Simulation summary

| Compound | Space group | Case | Functional | Remark | Result | expt. |
|---|---|---|---|---|---|---|
| Si₄GeSn₃ | Pmm2, #25 | 2 GPa | r²SCAN | - | a-axis length 4.131 Å; length of lattice vector b 8.172 Å; unit cell dimension c 5.875 Å; volumetric mass density 4.530 g/cc; mean nearest-neighbor separation 2.466 Å; min. Ge–1NN distance 2.441 Å | - |
| BaCaAlAu2 | I-4m2 | on the lattice of BaCaMgAu2 | LDA+SOC | - | density of states within about 0.2 eV of the Fermi energy 0.639 states/eV per atom | - |
| Mo₄WRu₃ | P4/mmm, #123 | constrained to the Ti₄WRu₃ lattice | r²SCAN | - | density of states within about 0.2 eV of the Fermi energy 1.582 states/eV per atom | - |
| MoRu3Ge2 | P4/mmm | - | HSE12s | - | lowest Γ-point phonon frequency excluding acoustic modes (imaginary reported as negative) 93.19 1/cm | - |
| alpha-V₂O₅ | Pmmn, #59 | - | r²SCAN | doubtful: two programs disagree under PBEsol | length of lattice vector b 11.52 Å; unit cell dimension c 4.372 Å; min. V–1NN distance 1.573 Å | a = 3.571, b = 11.544, c = 4.383 Å (diffraction, on the paper's own axes) |
| La₂Ag₂SbP | P-6m2, #187 | - | r²SCAN | - | atomic volume 24.9 A^3/atom | - |
| Tb₂B | R-3m, #166 | - | r²SCAN | - | density of states within about 0.2 eV of the Fermi energy 1.520 states/eV per atom; ⟨vF⟩ 1.541 10⁵ m/s; spin polarization near the Fermi level -26.63 %; maximum local spin moment 6.036 μ_B | - |
| GeSiC | P3m1, #156 | uniaxially strained by -3% along [0001] | GFN1-xTB (tight binding) | - | density of states within about 0.2 eV of the Fermi energy 0.162 states/eV per atom; E_strained − E_unstrained 9.737 meV atom⁻¹; applied uniaxial stress (σ > 0 for tension) -6.922 GPa | - |
| Ni₅AuPd₂ | Cmmm, #65 | - | vdW-DF-cx | doubtful: it includes the strain energy of another functional's geometry | formation energy per atom 0.10 eV atom⁻¹ | - |
| Sc₂Zr₂FeRuCo₂ | I4mm, #107 | - | PET-OMat-S (machine-learned potential) | without LO-TO splitting | highest optical phonon frequency at Γ 299 1/cm | - |
| MgCdZn2S4 | P-42m | - | r²SCAN | - | lowest Γ-point phonon frequency excluding acoustic modes (imaginary reported as negative) 70.84 1/cm | - |
| TiPdIrAu | I-4m2 | - | SevenNet-0 (machine-learned potential) | - | formation energy per atom -0.51 eV atom⁻¹ | - |
| Mg2PbSnS4 | Pmm2 | - | MACE-MPA-0 (machine-learned potential) | without LO-TO splitting | highest optical phonon frequency at Γ 263 1/cm | - |
| OsRu₃Se₈ | R-3, #148 | - | PET-OMAD-S (machine-learned potential) | - | bulk modulus 148 GPa | - |
| Ca₂MnNi₂ | C2/m, #12 | - | PET-OMat-S (machine-learned potential) | - | bulk modulus 55 GPa | - |
| CsBrCl₂ | R-3m, #166 | - | GGA-PBEsol | - | atomic volume 32.1 A^3/atom | - |
| AgTaCl₆ | R-3, #148 | under biaxial strain of -0.75% in the (0001) plane | GGA-PBEsol | - | atomic volume 23.9 A^3/atom | - |
| Ba₃PtN | Pm-3m, #221 | - | vdW-DF2 | - | formation energy per atom -0.68 eV atom⁻¹ | - |
| Ba2CoAl | R3m | - | r²SCAN | - | atomic volume 36.2 A^3/atom | - |
| Ti₂CO | R3m, #160 | - | HSE | - | density of states within about 0.2 eV of the Fermi energy 0.114 states/eV per atom | - |
| MoRuP | P-62m, #189 | - | WC | doubtful: the average over energy may be far from the value at the Fermi level itself, and can even change the other way | density of states within about 0.2 eV of the Fermi energy 0.942 states/eV per atom | - |
| In2GaAl2N5 | R3m | - | OFR2 | - | theoretical minimum direct band gap 0.811 eV | - |
| KRuF₆ | P312, #149 | - | r²SCAN | doubtful | harmonic average of the effective mass of holes over crystal directions 7.680 m₀ | - |
| Ni₃In₂Ge | P6/mmm, #191 | - | HISS | - | density of states within about 0.2 eV of the Fermi energy 0.357 states/eV per atom | - |
| Cs₄PdPtH₄ | Cmmm, #65 | - | r2SCAN+SOC | - | formation energy per atom -0.34 eV atom⁻¹ | - |
| BaPt₂Au₄ | I4/mmm, #139 | - | GGA-PBEsol | without LO-TO splitting | highest optical phonon frequency at Γ 168 1/cm | - |
| LuSeF | Cmcm, #63 | - | HSE | doubtful: it includes the strain energy of another functional's geometry | formation energy per atom -3.02 eV atom⁻¹ | - |
| Zn₆Te₅O | P31m, #157 | - | r²SCAN | - | average lattice thermal conductivity at 300 K 5.640 W/m-K; lattice thermal conductivity perpendicular to the c axis at 300 K 5.489 W/m-K; lattice thermal conductivity parallel to c (300 K) 5.944 W/m-K; average κL at 300 K (isotopically pure) 5.776 W/m-K | - |
| NaO₃ | P2₁, #4 | 5 GPa | GGA-PBEsol | doubtful: the cell's symmetry or starting geometry may have kept it from a lower structure | atomic volume 11.4 A^3/atom | NaO3 (Imm2) at ambient pressure: volume 13.33 Å³/atom (diffraction) |
| Ca2AlTaO6 | Fm-3m | - | DD-RSH-CAM | - | theoretical Eg 6.40 eV | - |
| Ba₂SF₂ | P-3m1, #164 | - | r²SCAN | - | formation energy per atom -3.48 eV atom⁻¹ | - |
| Ta₂WN₃ | P-62c, #190 | constrained to the Ta₂NbN₃ lattice | HSE | - | density of states within about 0.4 eV of the Fermi energy 0.296 states/eV per atom | - |